According to MACE-MPA-0 (machine-learned potential), ScInO$_3$ (space group #161) ((10$\bar{1}$0) in-plane biaxial strain of -1%) has a min. optical phonon freq. at Γ (imag. as negative) of 138.1 cm^-1. At the DFT (r2SCAN) level, RuNiGaAl (space group #99) ((001) in-plane biaxial strain of -1%) shows a D(E) averaged from about 0.2 eV below to about 0.2 eV above E$_F$ of 0.330 states/eV per atom and a Fermi velocity averaged over the Fermi surface of 5.518 10⁵ m/s. At the rigid-ion Morse (force field) level, titanium(IV) oxide (space group #152) shows a bulk modulus B of 82 GPa. When TiO2 (phase not stated) is measured, the bulk modulus is 203 GPa (isothermal, Birch-Murnaghan fit with K' fixed at 4.0, static compression X-ray diffraction). According to PBE+D3(BJ), NbWSe$_4$ (space group #187) (-3.6% biaxial strain parallel to (0001), zero out-of-plane strain) has a min. optical phonon freq. at Γ (imag. as negative) of 31.50 cm^-1. At the DFT-PBE level, Lu$_4$O$_3$Se$_3$ (space group #8) shows an enthalpy of formation of -2.69 eV per atom. According to optB88-vdW, In4AlN5 (space group R-3m) (remark: doubtful: it includes the strain energy of another functional's geometry) has an enthalpy of formation of -0.21 eV per atom. At the DFT (LDA) level, ordered CdSe$_{0.2}$Te$_{0.8}$ (space group #139) shows an average volume per atom of 25.7 Å^3/atom. At the MACE-MPA-0 (machine-learned potential) level, V$_4$Ni$_4$PbSi$_3$ (space group #215) (remark: without LO-TO splitting) shows a highest-frequency Γ mode without LO–TO splitting of 322 cm^-1. According to DFT-PBEsol, rocksalt sodium bromide (space group #225) has a total (electronic + ionic) dielectric constant of 6.5. As measured, it has a static permittivity of 6 (single crystal, 293 K, at 1 MHz). According to GLLB-SC, ordered Ga$_{0.5}$Al$_{0.5}$Sb$_{0.25}$As$_{0.75}$ (space group #8) has a calculated lowest direct band-gap energy E$_{dir}$ of 1.063 eV. At the DFT-PBE level, WZr2TiSi4 (space group Pm) shows a crystal density of 6.802 g/cm³, a nearest-neighbor distance averaged over all atoms of 2.540 Å, a lattice parameter a of 5.128 Å, a b of 3.775 Å, a c-axis lattice parameter of 6.640 Å and a lattice parameter β (conventional cell) of 90.62 °. According to DFT (LDA), a sheet of MoReS4 has a lattice parameter a of 3.065 Å, a b of 5.427 Å, a nearest-neighbor distance averaged over all atoms of 2.373 Å and a thickness excluding van der Waals radii of 3.294 Å. According to DFT (r2SCAN), ordered Ba$_{0.5}$Sr$_{0.5}$Sn$_{0.75}$Si$_{1.25}$ (space group #8) has a lattice parameter a of 13.11 Å, a b of 4.263 Å, a c-axis lattice parameter of 13.24 Å, a crystal density of 4.590 g/cm³, a nearest-neighbor distance averaged over all atoms of 2.775 Å and a lattice parameter β (conventional cell) of 112.2 °. According to DFT-PBE, Pb2HfTiO6 (space group I4/m) (-2.25% biaxial strain in the (001) plane, other dimensions held) has a strain energy per atom of 16.81 meV atom⁻¹ and a mean biaxial stress (tension positive) of -9.129 GPa. At the GFN1-xTB (tight binding) level, AlGa$_2$P$_3$ (space group #44) (at p = 8 GPa) shows an average volume per atom of 20.1 Å^3/atom. At the DFT (r2SCAN) level, GaAl4PAs4 (space group R3m) (+2% biaxial strain in the (0001) plane) shows a strain energy per atom of 9.617 meV atom⁻¹ and a mean biaxial stress (tension positive) of 3.330 GPa. According to revPBE, lanthanum lutetium oxide (space group #167) (remark: doubtful: it includes the strain energy of another functional's geometry) has an enthalpy of formation of -3.42 eV per atom. According to DFT (r2SCAN), GePN$_3$ (space group #38) has an enthalpy of formation of -0.22 eV per atom. According to DFT-PBE, ordered Zr$_{0.5}$Hf$_{0.5}$N (space group #123) has an average volume per atom of 11.8 Å^3/atom. At the MACE-MPA-0 (machine-learned potential) level, MgZn2O3 (space group C2/m) (+1.5% biaxial strain in the (001) plane, other dimensions held) shows a strain energy per atom of 5.472 meV atom⁻¹ and a mean biaxial stress (tension positive) of 5.627 GPa. At the SCAN level, GaBP$_2$ (space group #156) (uniaxially strained by -2% along [0001]) shows a strain energy per atom of 6.589 meV atom⁻¹ and an applied uniaxial stress (σ > 0 for tension) of -6.505 GPa. According to DFT-PBEsol, TiGe (space group #216) (at p = 4 GPa) has an average volume per atom of 22.6 Å^3/atom. According to DFT-PBE, barium yttrium niobate (space group #225) (+1.5% biaxial strain parallel to (110), zero out-of-plane strain) has a nearest-neighbor distance averaged over all atoms of 2.243 Å, a minimum first-shell distance around Ba of 3.009 Å and a distance from Ba to its farthest first-shell neighbor of 3.062 Å. According to DFT-PBEsol, SnPS$_3$ (space group #14) ((001) in-plane biaxial strain of +1.5%) (remark: doubtful: it includes the strain energy of another functional's geometry) has a strain energy per atom of 4.642 meV atom⁻¹. At the SevenNet-l3i5 (machine-learned potential) level, CoFe (space group R-3m) shows an average volume per atom of 11.0 Å^3/atom. Measurements on CoFe (Pm-3m) find a volume of 11.66 Å³/atom (diffraction). At the DFT (r2SCAN) level, NaSrNiO3 (space group Cmce) shows a magnetic moment per atom of 0.00 μ_B/atom. According to DFT-PBEsol, AuGaS2 (space group P3m1) (on the lattice of AuInS2) has a D(E) averaged from about 0.2 eV below to about 0.2 eV above E$_F$ of 0.250 states/eV per atom and a Fermi velocity averaged over the Fermi surface of 3.602 10⁵ m/s. According to DFT-PBEsol, Pt$_3$Fe (space group #65) (+4.5% biaxial strain parallel to (001), zero out-of-plane strain) has a nearest-neighbor distance averaged over all atoms of 2.742 Å, a minimum first-shell distance around Fe of 2.742 Å and a distance from Fe to its farthest first-shell neighbor of 2.838 Å. According to WC, Na$_2$LiBi$_3$S$_6$ (space group #10) has a calculated band-gap energy of 0.00 eV. At the DFT (LDA) level, MnLaYO4 (space group I4mm) shows a magnetic moment per atom of 0.54 μ_B/atom. At the SevenNet-l3i5 (machine-learned potential) level, ordered HgSe$_{0.4}$Te$_{0.6}$ (space group #160) ((001) in-plane biaxial strain of +2%) shows a strain energy per atom of 5.742 meV atom⁻¹ and a mean biaxial stress (tension positive) of 1.306 GPa. At the HSE06@PBE level, ordered Ge$_{0.5}$Si$_{0.5}$O$_2$ (space group #65) (uniaxially strained by -0.8% along [100]) shows a calculated lowest direct band-gap energy E$_{dir}$ of 5.091 eV.